Simulation summary

According to MACE-MPA-0 (machine-learned potential), MnFe6Pt (space group P4/mmm) has a mean atomic volume of 12.1 Å³/atom.
At the PBE+D3(BJ) level, monoclinic ordered Hf0.5Ti0.5I4 (space group P2, monoclinic) (-1% uniaxial strain along [010]) shows a mean atomic volume of 37.9 Å³/atom.
At the MACE-MPA-0 (machine-learned potential) level, Cd5HgSe6 (space group P-3m1) shows a mean atomic volume of 23.9 Å³/atom.
According to PBEsol, trigonal ordered Ga0.5Al1.5BN3 (space group P3m1, trigonal) (at 4 GPa) has a mean atomic volume of 9.0 Å³/atom.
According to rev-vdW-DF2, PbSnSSe (space group Amm2) (-3% uniaxial strain along [100]) has a mean atomic volume of 26.2 Å³/atom.
According to PBEsol, orthorhombic SnFeGe (space group Ima2, orthorhombic) (spins alternating (110) planes) has a mean atomic volume of 16.1 Å³/atom.
According to PET-OMat-S (machine-learned potential), Y3Hf3CoHg2 (space group Amm2) (-0.8% uniaxial strain along [010]) has a mean atomic volume of 23.7 Å³/atom.
According to r²SCAN, orthorhombic ordered Ta0.5Nb0.5 (space group Cmmm, orthorhombic) has a mean atomic volume of 18.0 Å³/atom.
At the PBE level, Sr2ZrSnO6 (space group P4/mmm) (at 9 GPa) shows a mean atomic volume of 13.5 Å³/atom.
At the PBEsol level, Ga5P3As2 (space group R3m) shows a mean atomic volume of 21.1 Å³/atom.
At the rigid-ion Morse (force field) level, GeSi3O8 (space group C2) (-2.4% uniaxial strain along [010]) shows a mean atomic volume of 14.1 Å³/atom.
At the r²SCAN level, tetragonal CaO2 (space group I4/mmm, tetragonal) shows a mean atomic volume of 12.1 Å³/atom.
According to SevenNet-l3i5 (machine-learned potential), monoclinic ordered RuSi0.25Ge0.75 (space group Pm, monoclinic) (at 6 GPa) has a mean atomic volume of 14.4 Å³/atom.
According to PBE, Mo2Ni3Ag3 (space group Pm) has a mean atomic volume of 14.7 Å³/atom.
According to PBEsol, rhombohedral ordered Ge0.125Si0.875 (space group R3m, rhombohedral) (+1.6% biaxial strain in the (0001) plane) has a mean atomic volume of 20.8 Å³/atom.
According to PBE, tetragonal TaCo2Al (space group P4/mmm, tetragonal) has a mean atomic volume of 12.9 Å³/atom.
According to PBE, trigonal PbSi5Ge6 (space group P3m1, trigonal) (+2% uniaxial strain along [0001]) has a mean atomic volume of 23.9 Å³/atom.
According to r²SCAN, monoclinic Li4ZrCO6 (space group C2, monoclinic) (at 16 GPa) has a mean atomic volume of 9.0 Å³/atom.
At the PBE level, AuScSSe (space group R3m) shows a mean atomic volume of 20.7 Å³/atom.
According to PET-OMat-S+D3(BJ) (machine-learned potential), rhombohedral ZnCl2 (space group R-3m, rhombohedral) has a mean atomic volume of 21.3 Å³/atom. In the lab, ZnCl2 (P21/c) shows a volume of 25.33 Å³/atom (diffraction).
At the CHGNet 0.3.0 (machine-learned potential) level, cotunnite-type SrCl2 (space group Pnma) shows a mean atomic volume of 27.2 Å³/atom. Measurements on SrCl2 (Fm-3m) find a volume of 28.30 Å³/atom (diffraction).
According to PBEsol, monoclinic HfSiO4 (space group P2, monoclinic) has a mean atomic volume of 16.5 Å³/atom. Measurements on HfSiO4 (I41/amd) find a volume of 10.73 Å³/atom (diffraction).
At the PBEsol level, LaCo2As2 (space group I4/mmm) shows a mean atomic volume of 16.7 Å³/atom. As measured, it has a volume of 17.21 Å³/atom (298 K, diffraction).
At the r2SCAN+rVV10 level, trigonal MgGe2ZrO5 (space group P3m1, trigonal) shows a mean atomic volume of 15.1 Å³/atom.